First-principles data

With AM05, we obtain for the (110) surface of rock-salt NaBr (Fm-3m) (10.5 Å film) a computed smallest direct gap of 3.841 eV. Experiment gives bulk NaBr (Fm-3m) a band gap of 7.1 eV.
Calculations on the (001) surface of Sc2GaN3 (I4/mmm) (19.7 Å thick film) with PBEsol yield a surface energy of 1.1 J/m2.
Calculations on the (110) surface of AgPS3 (C2/m) (5.7 Å thick film) with PBE yield an ionization energy of 5.7 eV.
Calculations on a neutral vacancy on the P sublattice (site 2 of 2) in Ti2P (P-62m) (phosphorus-rich, 27 atoms/cell) with LDA (remark: doubtful: it includes the strain energy of another functional's geometry) yield a defect formation energy of 4.6 eV.
Calculations on a neutral Te-on-S antisite in a sheet of ordered GeTe0.5S0.5Se (36-atom host supercell, chemical potentials taken from the elemental phases) with PET-OMat-S (machine-learned potential) yield a defect formation energy of 0.2 eV.
With PBEsol, we obtain for the (100) surface of TiGeO4 (Cmmm) (12.8 Å thick film) an ionization energy of 7.6 eV.
With HSEsol, we obtain for the (11-20) surface of Al4PAs2Sb (R3m) (4.1 Å film) a computed smallest direct gap of 2.602 eV.
Calculations on a neutral Ge vacancy (next to 3 Si and 1 Sn) in Sn4Ge3Si5 (Cm) (36-atom cell) with PBEsol yield a mean outward shift of the defect site's first shell of neighbours of -0.630 Å and a largest shift of a host atom of 2.299 Å.
Calculations on the (100) surface of NaLaTi2O6 (I-42m) (8.2 Å film) with PBE yield a surface energy of 0.9 J/m2.
With r²SCAN+D4, we obtain for a neutral Ga-on-Sb antisite (site 1 of 6) in Ga2AlSb3 (P3m1) (36-atom host supercell, chemical potentials taken from the elemental phases) (remark: doubtful: it includes the strain energy of another functional's geometry) a defect formation energy of 1.4 eV.
With HSE06@PBE, we obtain for Li4BaSe2I2 (P4/mmm) a computed widest gap near the Fermi level of 2.378 eV and a computed gap between filled and empty levels of 2.378 eV.
Calculations on the (010) surface of YSc3InN5 (Imm2) (6.9 Å film) with r²SCAN (remark: doubtful: it includes the strain energy of another functional's geometry) yield a surface energy of 1.1 J/m2.
With PBEsol, we obtain for LiYAlSi2 (Imm2) (remark: doubtful: it includes the strain energy of another functional's geometry) an energy of formation of -0.4 eV/atom.
With PET-OMat-S (machine-learned potential), we obtain for Li substituting for Pt in Pt (Fm-3m) (1 in 27) a substitution energy of -1.8 eV.
Calculations on the (11-20) surface of InGaPSb (P3m1) (4.2 Å film) with LDA yield an electron affinity of 4.0 eV.
Calculations on the (001) surface of MnP-type nickel monogermanide (11.5 Å thick film) with r²SCAN yield a work function of 4.5 eV.
Calculations on an As-on-Se substitution (next to 3 Nb) in NbWSe2Te2 (P3m1) (1 of 8 replaced) with PBE+D3(BJ) yield a density of states within about 0.4 eV of the Fermi level of 0.477 states/eV per atom.
Calculations on the (100) surface of ordered Hf0.5Zr0.5O2 (P21) (5.1 Å thick film) with WC yield an ionization energy of 7.2 eV.
Calculations on a neutral vacancy on the Al sublattice (6-fold site) in AgAl5S8 (F-43m) (28-atom host supercell, chemical potentials taken from the elemental phases) with vdW-DF-cx (remark: doubtful: it includes the strain energy of another functional's geometry) yield a defect formation energy of 5.2 eV.
Calculations on the (10-10) surface of CoPd (R-3m) (3.8 Å thick film) with PBEsol yield a net moment of 1.2 μB/atom.
Calculations on Al3AsP2 (Cmc21) with PBE yield a volume of 22 Å³/atom.
Calculations on KNaNiF6 (F-43m) with MS2 yield an energy of formation of -2.2 eV/atom.
With PBE+D3(BJ), we obtain for ordered Hf0.5Zr0.5SeTe (C2/m) a volume of 27 Å³/atom.
Calculations on the (11-20) surface of KYS2 (R-3m) (10.1 Å thick film) with PBEsol yield an electron affinity of 2.5 eV.